Simulation summary

When monoclinic Al₇Pd₄Y₃ (space group C2/m) is calculated with DFT-r2SCAN, the plasma frequency is 3.51 eV, the r.m.s. Fermi speed is 4.31 ×10⁵ m/s, the product of resistivity and mean free path is 18.7 ×10⁻¹⁶ Ω m², the smallest principal plasma frequency is 2.28 eV, the max. plasma freq. is 4.73 eV and the best-axis ρλ is 10.8 ×10⁻¹⁶ Ω m².
We ran DFT-r2SCAN on tetragonal IrRu₃Y₂Ge₄ (space group P4̄m2) and found that its plasma frequency is 4.30 eV, its r.m.s. Fermi speed is 5.52 ×10⁵ m/s, its product of resistivity and mean free path is 15.8 ×10⁻¹⁶ Ω m², its smallest principal plasma frequency is 3.59 eV, its max. plasma freq. is 5.44 eV and its best-axis ρλ is 10.6 ×10⁻¹⁶ Ω m².
We ran DFT-r2SCAN on La7Ni5In6Ge3 (space group P-6) and found that its plasma frequency is 1.44 eV, its r.m.s. Fermi speed is 1.76 ×10⁵ m/s, its product of resistivity and mean free path is 48.7 ×10⁻¹⁶ Ω m², its smallest principal plasma frequency is 1.02 eV, its max. plasma freq. is 2.04 eV and its best-axis ρλ is 26.7 ×10⁻¹⁶ Ω m².
When PdGe2 (space group Pnnm) is calculated with DFT-r2SCAN, the plasma frequency is 5.21 eV, the r.m.s. Fermi speed is 7.33 ×10⁵ m/s, the product of resistivity and mean free path is 14.1 ×10⁻¹⁶ Ω m², the smallest principal plasma frequency is 4.57 eV, the max. plasma freq. is 6.28 eV and the best-axis ρλ is 10.7 ×10⁻¹⁶ Ω m².
We ran DFT-r2SCAN on orthorhombic GaZnTa (space group Amm2) and found that its plasma frequency is 2.94 eV, its r.m.s. Fermi speed is 5.02 ×10⁵ m/s, its product of resistivity and mean free path is 30.0 ×10⁻¹⁶ Ω m², its smallest principal plasma frequency is 2.67 eV, its max. plasma freq. is 3.38 eV and its best-axis ρλ is 24.4 ×10⁻¹⁶ Ω m².
When hexagonal MnPuGe (space group P6₃/mmc) is calculated with DFT-r2SCAN, the plasma frequency is 2.77 eV, the r.m.s. Fermi speed is 1.82 ×10⁵ m/s, the product of resistivity and mean free path is 22.4 ×10⁻¹⁶ Ω m², the smallest principal plasma frequency is 1.71 eV, the max. plasma freq. is 4.15 eV and the best-axis ρλ is 11.7 ×10⁻¹⁶ Ω m².
We ran r²SCAN+rVV10 on rhombohedral Y₄PSe₂ (space group R3̄m) and found that its plasma frequency is 2.49 eV, its r.m.s. Fermi speed is 3.90 ×10⁵ m/s, its product of resistivity and mean free path is 33.3 ×10⁻¹⁶ Ω m², its smallest principal plasma frequency is 1.54 eV, its max. plasma freq. is 2.84 eV and its best-axis ρλ is 25.6 ×10⁻¹⁶ Ω m².
We ran DFT-r2SCAN on YNi6Si4 (space group P-6m2) and found that its plasma frequency is 3.48 eV, its r.m.s. Fermi speed is 3.39 ×10⁵ m/s, its product of resistivity and mean free path is 15.6 ×10⁻¹⁶ Ω m², its smallest principal plasma frequency is 3.10 eV, its max. plasma freq. is 4.12 eV and its best-axis ρλ is 10.5 ×10⁻¹⁶ Ω m².
We ran DFT-r2SCAN on Ag4Au8Ga (space group Pmm2) and found that its plasma frequency is 5.41 eV, its r.m.s. Fermi speed is 8.96 ×10⁵ m/s, its product of resistivity and mean free path is 16.4 ×10⁻¹⁶ Ω m², its smallest principal plasma frequency is 4.86 eV, its max. plasma freq. is 5.77 eV and its best-axis ρλ is 14.9 ×10⁻¹⁶ Ω m².
When tetragonal AgPt₄Ba₂Ge₃ (space group P4̄m2) is calculated with DFT-r2SCAN, the plasma frequency is 4.09 eV, the r.m.s. Fermi speed is 5.24 ×10⁵ m/s, the product of resistivity and mean free path is 16.0 ×10⁻¹⁶ Ω m², the smallest principal plasma frequency is 2.96 eV, the max. plasma freq. is 4.55 eV and the best-axis ρλ is 12.8 ×10⁻¹⁶ Ω m².
We ran DFT-r2SCAN on orthorhombic In₅Ag₄La₂ (space group Immm) and found that its plasma frequency is 3.74 eV, its r.m.s. Fermi speed is 5.79 ×10⁵ m/s, its product of resistivity and mean free path is 21.7 ×10⁻¹⁶ Ω m², its smallest principal plasma frequency is 3.12 eV, its max. plasma freq. is 4.50 eV and its best-axis ρλ is 15.7 ×10⁻¹⁶ Ω m².
We ran r²SCAN+rVV10 on CsNiPu2Se4 (space group Cmcm) and found that its plasma frequency is 0.88 eV, its r.m.s. Fermi speed is 1.51 ×10⁵ m/s, its product of resistivity and mean free path is 106 ×10⁻¹⁶ Ω m², its smallest principal plasma frequency is 0.52 eV, its max. plasma freq. is 1.06 eV and its best-axis ρλ is 65.8 ×10⁻¹⁶ Ω m².
When rhombohedral Mo₅W₂ (space group R3̄m) is calculated with DFT-r2SCAN, the plasma frequency is 7.49 eV, the r.m.s. Fermi speed is 8.32 ×10⁵ m/s, the product of resistivity and mean free path is 7.78 ×10⁻¹⁶ Ω m², the smallest principal plasma frequency is 7.48 eV, the max. plasma freq. is 7.50 eV and the best-axis ρλ is 7.59 ×10⁻¹⁶ Ω m².
We ran DFT-r2SCAN on TiW2Si6 (space group C222) and found that its plasma frequency is 2.49 eV, its r.m.s. Fermi speed is 3.10 ×10⁵ m/s, its product of resistivity and mean free path is 29.3 ×10⁻¹⁶ Ω m², its smallest principal plasma frequency is 2.00 eV, its max. plasma freq. is 3.06 eV and its best-axis ρλ is 24.2 ×10⁻¹⁶ Ω m².
When La12AlGe5 (space group Immm) is calculated with DFT-r2SCAN, the plasma frequency is 1.50 eV, the r.m.s. Fermi speed is 1.95 ×10⁵ m/s, the product of resistivity and mean free path is 46.4 ×10⁻¹⁶ Ω m², the smallest principal plasma frequency is 1.26 eV, the max. plasma freq. is 1.64 eV and the best-axis ρλ is 39.7 ×10⁻¹⁶ Ω m².
When hexagonal GaVTaC (space group P6̄m2) is calculated with DFT-r2SCAN, the plasma frequency is 3.24 eV, the r.m.s. Fermi speed is 3.89 ×10⁵ m/s, the product of resistivity and mean free path is 21.1 ×10⁻¹⁶ Ω m², the smallest principal plasma frequency is 1.69 eV, the max. plasma freq. is 3.78 eV and the best-axis ρλ is 15.9 ×10⁻¹⁶ Ω m².
We ran DFT-r2SCAN on Ni2Au2In (space group Imma) and found that its plasma frequency is 4.82 eV, its r.m.s. Fermi speed is 5.43 ×10⁵ m/s, its product of resistivity and mean free path is 12.0 ×10⁻¹⁶ Ω m², its smallest principal plasma frequency is 4.37 eV, its max. plasma freq. is 5.26 eV and its best-axis ρλ is 10.3 ×10⁻¹⁶ Ω m².
We ran r²SCAN+rVV10 on Pt2RhTe6 (space group P-31m) and found that its plasma frequency is 4.04 eV, its r.m.s. Fermi speed is 9.52 ×10⁵ m/s, its product of resistivity and mean free path is 30.0 ×10⁻¹⁶ Ω m², its smallest principal plasma frequency is 3.24 eV, its max. plasma freq. is 4.39 eV and its best-axis ρλ is 25.8 ×10⁻¹⁶ Ω m².
We ran DFT-r2SCAN on monoclinic Mo₂Nb₂Ti₅ (space group C2/m) and found that its plasma frequency is 3.17 eV, its r.m.s. Fermi speed is 2.26 ×10⁵ m/s, its product of resistivity and mean free path is 12.1 ×10⁻¹⁶ Ω m², its smallest principal plasma frequency is 2.94 eV, its max. plasma freq. is 3.51 eV and its best-axis ρλ is 10.2 ×10⁻¹⁶ Ω m².
We ran DFT-r2SCAN on monoclinic ZnLa₂ (space group C2/m) and found that its plasma frequency is 2.89 eV, its r.m.s. Fermi speed is 3.25 ×10⁵ m/s, its product of resistivity and mean free path is 20.3 ×10⁻¹⁶ Ω m², its smallest principal plasma frequency is 2.83 eV, its max. plasma freq. is 2.98 eV and its best-axis ρλ is 19.1 ×10⁻¹⁶ Ω m².
We ran DFT-r2SCAN on Hg (space group R-3m) and found that its plasma frequency is 7.44 eV, its r.m.s. Fermi speed is 14.0 ×10⁵ m/s, its product of resistivity and mean free path is 12.7 ×10⁻¹⁶ Ω m², its smallest principal plasma frequency is 7.00 eV, its max. plasma freq. is 8.24 eV and its best-axis ρλ is 10.7 ×10⁻¹⁶ Ω m².
When tetragonal Pt₄NiCo (space group P4/mmm) is calculated with DFT-r2SCAN, the plasma frequency is 6.99 eV, the r.m.s. Fermi speed is 5.63 ×10⁵ m/s, the product of resistivity and mean free path is 6.86 ×10⁻¹⁶ Ω m², the smallest principal plasma frequency is 5.79 eV, the max. plasma freq. is 7.52 eV and the best-axis ρλ is 5.83 ×10⁻¹⁶ Ω m².
We ran DFT-r2SCAN on tetragonal HoB₂C₂ (space group P4/mbm) and found that its plasma frequency is 5.28 eV, its r.m.s. Fermi speed is 7.83 ×10⁵ m/s, its product of resistivity and mean free path is 15.0 ×10⁻¹⁶ Ω m², its smallest principal plasma frequency is 5.20 eV, its max. plasma freq. is 5.32 eV and its best-axis ρλ is 13.9 ×10⁻¹⁶ Ω m².
We ran DFT-r2SCAN on tetragonal SnGa₁₂Mg₃ (space group P4/mmm) and found that its plasma frequency is 8.17 eV, its r.m.s. Fermi speed is 12.0 ×10⁵ m/s, its product of resistivity and mean free path is 9.25 ×10⁻¹⁶ Ω m², its smallest principal plasma frequency is 7.45 eV, its max. plasma freq. is 8.51 eV and its best-axis ρλ is 8.65 ×10⁻¹⁶ Ω m².
When tetragonal InPd₄Ba₄ (space group P4₂/n) is calculated with DFT-r2SCAN, the plasma frequency is 2.04 eV, the r.m.s. Fermi speed is 2.82 ×10⁵ m/s, the product of resistivity and mean free path is 35.1 ×10⁻¹⁶ Ω m², the smallest principal plasma frequency is 1.92 eV, the max. plasma freq. is 2.09 eV and the best-axis ρλ is 32.8 ×10⁻¹⁶ Ω m².
When monoclinic Hf₅C₄O (space group C2/m) is calculated with DFT-r2SCAN, the plasma frequency is 5.05 eV, the r.m.s. Fermi speed is 7.54 ×10⁵ m/s, the product of resistivity and mean free path is 15.0 ×10⁻¹⁶ Ω m², the smallest principal plasma frequency is 4.40 eV, the max. plasma freq. is 5.56 eV and the best-axis ρλ is 12.3 ×10⁻¹⁶ Ω m².
We ran DFT-r2SCAN on tetragonal In₃PtCa (space group I4mm) and found that its plasma frequency is 5.88 eV, its r.m.s. Fermi speed is 8.42 ×10⁵ m/s, its product of resistivity and mean free path is 12.4 ×10⁻¹⁶ Ω m², its smallest principal plasma frequency is 5.72 eV, its max. plasma freq. is 6.19 eV and its best-axis ρλ is 11.7 ×10⁻¹⁶ Ω m².
When trigonal Nb₂TaTe₄S₂ (space group P3m1) is calculated with r²SCAN+rVV10, the plasma frequency is 1.77 eV, the r.m.s. Fermi speed is 2.20 ×10⁵ m/s, the product of resistivity and mean free path is 42.5 ×10⁻¹⁶ Ω m², the smallest principal plasma frequency is 0.41 eV, the max. plasma freq. is 2.15 eV and the best-axis ρλ is 29.4 ×10⁻¹⁶ Ω m².
We ran DFT-r2SCAN on tetragonal CoLaGe₃ (space group I4mm) and found that its plasma frequency is 3.46 eV, its r.m.s. Fermi speed is 4.91 ×10⁵ m/s, its product of resistivity and mean free path is 21.0 ×10⁻¹⁶ Ω m², its smallest principal plasma frequency is 3.37 eV, its max. plasma freq. is 3.64 eV and its best-axis ρλ is 17.5 ×10⁻¹⁶ Ω m².
We ran DFT-r2SCAN on C49 TiSi₂ and found that its plasma frequency is 3.28 eV, its r.m.s. Fermi speed is 4.83 ×10⁵ m/s, its product of resistivity and mean free path is 23.0 ×10⁻¹⁶ Ω m², its smallest principal plasma frequency is 2.30 eV, its max. plasma freq. is 3.77 eV and its best-axis ρλ is 18.2 ×10⁻¹⁶ Ω m². Measurements on TiSi2 (Fddd) find a plasma energy of 4.2 eV (Drude fit to optical constants).
When rhombohedral In₂Au₄CaSr (space group R3̄m) is calculated with DFT-r2SCAN, the plasma frequency is 6.15 eV, the r.m.s. Fermi speed is 9.21 ×10⁵ m/s, the product of resistivity and mean free path is 12.6 ×10⁻¹⁶ Ω m², the smallest principal plasma frequency is 4.31 eV, the max. plasma freq. is 6.88 eV and the best-axis ρλ is 10.5 ×10⁻¹⁶ Ω m².
We ran DFT-r2SCAN on ZrCd (space group P4/nmm) and found that its plasma frequency is 4.56 eV, its r.m.s. Fermi speed is 4.93 ×10⁵ m/s, its product of resistivity and mean free path is 13.4 ×10⁻¹⁶ Ω m², its smallest principal plasma frequency is 3.80 eV, its max. plasma freq. is 4.90 eV and its best-axis ρλ is 11.1 ×10⁻¹⁶ Ω m².